Computed values

cubic InCuSn (space group F-43m, no. 216)
functional: PET-OMat-S (machine-learned potential)
formation energy from the elements: -0.01 eV per atom

orthorhombic Li2SrGeSe2S2 (space group Fmm2, no. 42)
functional: EV93
theoretical electronic band gap: 2.26 eV

rhombohedral CdZn3SeTe3 (space group R3m, no. 160), at 2 GPa
functional: r2SCAN
total (electronic + ionic) dielectric constant: 10.0

tetragonal ZnTa2Se6 (space group P4_2/mnm, no. 136)
functional: WC
remark: doubtful: it includes the strain energy of another functional's geometry
formation energy from the elements: -0.49 eV per atom

tetragonal Ga5P2As2Sb (space group I-4m2, no. 119)
functional: LDA
directional harmonic mean hole mass ⟨1/m_h*⟩⁻¹: 0.077 mₑ

trigonal dihafnium sulfide (Hf2S) (space group P-3m1, no. 164)
functional: HSE12s
D(E) averaged from about 0.4 eV below to about 0.4 eV above E_F: 0.239 states/eV per atom

KRhS2 (space group R-3m)
functional: PBEsol
formation energy from the elements: -0.53 eV per atom

K2LiBi (space group Cmcm)
functional: MACE-MPA-0 (machine-learned potential)
V/N: 37.9 Å^3/atom

rhombohedral NaH3N3C3O3Cl (space group R3m, no. 160)
functional: r2SCAN+D4
V/N: 13.1 Å^3/atom

YSbO3 (space group R3m)
functional: PBEsol
V/N: 17.4 Å^3/atom

rhombohedral B4AsSb3 (space group R3m, no. 160)
functional: LDA
remark: doubtful: it includes the strain energy of another functional's geometry
formation energy from the elements: 0.33 eV per atom

orthorhombic calcium pyroniobate (Ca2Nb2O7) (space group Cmc2_1, no. 36)
functional: BEEF-vdW
remark: doubtful: it includes the strain energy of another functional's geometry
formation energy from the elements: -3.00 eV per atom
experiment: Ca2Nb2O7 (P21): formation enthalpy = -3346 kJ/mol, or -3.153 eV/atom (298.15 K)